compound & symmetry & system & functional & remark & result & measured \\
\hline
MgZrRuZn & F-43m & - & SevenNet-l3i5 (machine-learned potential) & without LO-TO splitting & highest phonon wavenumber at q = 0 (without LO–TO splitting) 263 1/cm & - \\
Sn2Si7C & P1 & -1.2% biaxial strain in the (001) plane & DFT-r2SCAN & - & atomic volume 19.8 Å³/atom & - \\
Mn3LaSi2 & No. 191 & - & DFT-PBEsol & - & atomic volume 15.1 Å³/atom & - \\
CrSi2 & P6422 & +2.4% uniaxial strain along [0001] & DFT-PBEsol & without LO-TO splitting & highest phonon wavenumber at q = 0 (without LO–TO splitting) 468 1/cm & unstrained CrSi2 (P6422): highest zone-centre phonon 456 cm⁻¹ (single crystal, 295 K, circularly polarised Raman) \\
SrKCO3F & No. 187 & - & DFT-PBEsol & - & unit-cell parameter a 5.238 Å; lattice parameter c 4.695 Å; mass density 3.062 g cm⁻³; average nearest-neighbor distance 1.829 Å; shortest bond length from Sr to its first coordination sphere 2.347 Å; longest Sr–X distance (X = first-shell neighbor) 2.628 Å & a = 5.26, c = 4.696 Å \\
Li3BiCo2O6 & C2/m & - & PBE+U & - & largest local magnetic moment (spin contribution) 2.710 μB & - \\
TiHfSi2 & No. 26 & - & DFT-r2SCAN & doubtful: it includes the strain energy of another functional's geometry & formation energy from the elements -0.80 eV/atom & - \\
TiZr3O8 & No. 115 & - & MACE-MPA-0 (machine-learned potential) & - & atomic volume 11.4 Å³/atom & - \\
CdI2-type FeBr2 & P-3m1 & - & PW91 & doubtful: it includes the strain energy of another functional's geometry & formation energy from the elements -0.63 eV/atom & formation enthalpy -0.862 eV/atom \\
Ge2STe & Cm & +2% biaxial strain in the (001) plane & GW (G0W0 from PBE) & - & theoretical direct band gap 0.840 eV & - \\
lutetium orthoaluminate & No. 161 & -0.8% isotropic strain within the (0001) plane & PET-MAD-S 1.6 (machine-learned potential) & - & atomic volume 9.9 Å³/atom & - \\
NbMoCSi & R3m & -3.6% biaxial strain in the (11-20) plane, other dimensions held & DFT-PBEsol & - & theoretical electronic band gap 0.00 eV & - \\
Ni2Pd & No. 194 & - & TPSS & doubtful: it includes the strain energy of another functional's geometry & formation energy from the elements 0.20 eV/atom & - \\
MoPtSe4 & No. 156 & - & PET-OMat-S (machine-learned potential) & doubtful: it includes the strain energy of another functional's geometry & formation energy from the elements -0.33 eV/atom & - \\
BaZnOS & Cmcm & +3.6% biaxial strain in the (100) plane, other dimensions held & DFT-PBEsol & - & elastic strain energy 20.61 meV/atom; ⟨σ_∥⟩ (tension positive) 4.854 GPa & - \\
vacancy-ordered double perovskite Cs2SnCl6 & Fm-3m & - & PBE0@PBE & - & theoretical electronic band gap 4.79 eV & optical gap 4.89 eV (powder, diffuse reflectance) \\